{"formula": "ordered Cd0.5Zn0.5S", "sg": "P-4m2", "xc": "Stillinger-Weber (force field)", "remark": "without LO-TO splitting", "highest optical phonon frequency at Γ [1/cm]": 450}
{"formula": "LaLuAl2O6", "sg": "R32", "case": "ε_biax = +2.4% in the (0001) plane, all other strains zero", "xc": "DFT-r2SCAN", "calculated minimum direct energy gap [eV]": 5.342}
{"formula": "wurtzite GaSb", "case": "uniaxial strain ∥ [0001]: -1.5%", "xc": "MACE-MPA-0+D3(BJ) (machine-learned potential)", "min. optical phonon freq. at Γ (imag. as negative) [1/cm]": 44.31}
{"formula": "BaCu3O4", "sg": "Cmmm", "xc": "DFT (LDA)", "a-axis lattice constant [Å]": 5.424, "lattice parameter b [Å]": 10.86, "density [g/cm3]": 5.653, "avg. NN distance r_NN [Å]": 2.003, "min. Cu–1NN distance [Å]": 1.887, "longest Cu bond length in the first coordination shell [Å]": 1.926, "experiment": "a = 5.5, b = 10.98 Å (X-ray diffraction, on the paper's own axes)"}
{"formula": "KCa4AsO3", "sg": "P-6m2", "xc": "HSE06@PBE", "calculated minimum direct energy gap [eV]": 2.283}
{"formula": "CsGeI2Br", "sg": "Pmmm", "xc": "DFT-r2SCAN", "V/N [Å³/atom]": 39.4}
{"formula": "Li2CuSb", "sg": "F-43m", "xc": "revPBE", "calculated minimum direct energy gap [eV]": 0.707}
{"formula": "CrVO4-III", "xc": "rSCAN", "magnetic moment [μB/atom]": 0.50}
{"formula": "alpha-Sn", "sg": "Fd-3m", "xc": "DFT-r2SCAN", "a-axis lattice constant [Å]": 6.553, "density [g/cm3]": 5.605, "avg. NN distance r_NN [Å]": 2.837, "experiment": "a = 6.489 Å (α, diamond, below 13 C), density = 5.765 g/cm³ (diamond, 293 K)"}
{"formula": "stannite-type Cu2ZnSnSe4", "xc": "HSEsol", "calculated bandgap [eV]": 0.41, "experiment": "Cu2ZnSnSe4 (kesterite): band gap = 1.0 eV (direct)"}
{"formula": "KTe2O6", "sg": "Fd-3m", "xc": "DFT-PBE", "E_form [eV per atom]": -1.11}
{"formula": "Pb2SnZrO6", "sg": "P4/mmm", "xc": "DFT-PBEsol", "electron effective mass m* [m₀]": 0.28}
{"formula": "Cs-I", "case": "uniaxial strain ∥ [001]: -0.8%", "xc": "DFT-r2SCAN", "density [g/cm3]": 1.802, "experiment": "unstrained Cs (bcc, Im-3m): density = 1.9 g/cm³ (293 K)"}
{"formula": "SnSi2CGe2", "sg": "P3m1", "case": "uniaxial strain ∥ [0001]: -2%", "xc": "DFT-PBEsol", "remark": "doubtful", "D(E) averaged from about 0.4 eV below to about 0.4 eV above E_F [states/eV per atom]": 0.132}
{"formula": "ordered Na0.5Li0.5SbSe2", "sg": "Pmm2", "case": "uniaxial strain ∥ [001]: +1%", "xc": "DFT-r2SCAN", "calculated bandgap [eV]": 0.35}
{"formula": "CrSi2", "sg": "P6422", "xc": "DFT-PBEsol", "V/N [Å³/atom]": 11.7, "experiment": "volume = 12.02 Å³/atom (diffraction)"}